compound  symmetry  functional  result  observed
monoclinic Ag₃ZnF₆  No. 14  HSE06  calculated lowest direct bandgap 1.65 eV  -
delafossite LuAgO₂  No. 166  r²SCANh  calculated lowest direct bandgap 4.22 eV; calculated band gap including spin-orbit coupling 3.26 eV; density 8.38 g/cm^3; decomposition energy (negative if stable) -7 meV per atom  -
orthorhombic K₃InP₂  No. 72  HSE06  calculated lowest direct bandgap 1.53 eV; calculated band gap including spin-orbit coupling 1.51 eV; density 2.57 g/cm^3; decomposition energy (negative if stable) -28 meV per atom  density = 2.58 g/cm³ (orthorhombic, X-ray density)
tetragonal Ag₂GaAlTe₄  No. 82  r²SCAN  calculated lowest direct bandgap 1.16 eV  -
tetragonal AgBTe₂  No. 122  r²SCAN  calculated lowest direct bandgap 1.46 eV  -
orthorhombic LaRhS₃  No. 62  HSE06  calculated lowest direct bandgap 1.27 eV  -
tetragonal Sr₂YTaO₆  No. 87  HSE06  calculated lowest direct bandgap 5.52 eV; density 6.38 g/cm^3; decomposition energy (negative if stable) 16 meV per atom  Sr2YTaO6 (P21/c): optical gap = 4.7 eV (at room temperature, from the onset of optical absorption)
hexagonal YGaO₃  No. 185  HSE06  calculated lowest direct bandgap 4.73 eV; calculated band gap including spin-orbit coupling 4.71 eV  -